DFT results

Task: estimate the PET-MAD-S 1.6 (machine-learned potential) result for MgCd2Zn2Te5 in I-4m2.
Answer: bulk elastic modulus 41 GPa

Q: What does MACE-MPA-0 (machine-learned potential) give for AgScSSe in Cm (biaxial ε∥ = -2%, (010) plane)?
A: The V/N is 20.6 Å^3/atom.

Task: estimate the r²SCAN+SOC result for AlGa4InP6 in P3m1.
Answer: ΔEf -0.52 eV/atom

Q: What does DFT (PBEsol) give for NbWRu6Si4 in I4/mmm?
A: The aggregate compressional wave velocity VP is 6.545 km/s, the speed of sound (shear waves, polycrystal) is 3.432 km/s and the elastic Debye temperature θD is 484.2 K.

Q: What does r²SCAN+rVV10 give for SnGeMoSiO6 in R3 (remark: doubtful: the cell and its end members may not have kept one structure)?
A: The E_mix (ref. Sn2MoSiO6 and Ge2MoSiO6, both R3) is -3.682 meV/atom.

Q: What does DFT (PBEsol) give for RbRhTe2 in R-3m?
A: The ΔEf is -0.60 eV/atom.

Q: What does r2SCAN meta-GGA give for I4BrCl in P1?
A: The directionally averaged hole effective mass (harmonic mean) is 2.273 mₑ.

Task: estimate the DFT (PBEsol) result for Sn2Eu in P-3m1.
Answer: magnetization M 2.33 μB/atom

Task: estimate the DFT (PBEsol) result for Rh2O3(II)-type gallium oxide (uniaxially strained by +2% along [001]).
Answer: V/N 9.5 Å^3/atom
In the lab, unstrained Ga2O3 (C2/m) shows a volume of 10.44 Å³/atom (273 K, diffraction).

Task: estimate the HSE06+D3 result for CdI2-type VI2 in P-3m1 (-1.5% uniaxial strain along [1-100]).
Answer: calculated Eg 3.51 eV

Q: What does PBE0 give for AuNCO in Cmcm?
A: The calculated smallest direct gap is 2.752 eV.

Task: estimate the AM05 result for molybdenum mononitride in P63/mmc (uniaxially strained by -0.75% along [0001]).
Answer: electronic DOS in a window of about ±0.2 eV centered on the Fermi energy 0.372 states/eV per atom, elastic strain energy 1.356 meV/atom and σ (uniaxial, tension positive) -5.549 GPa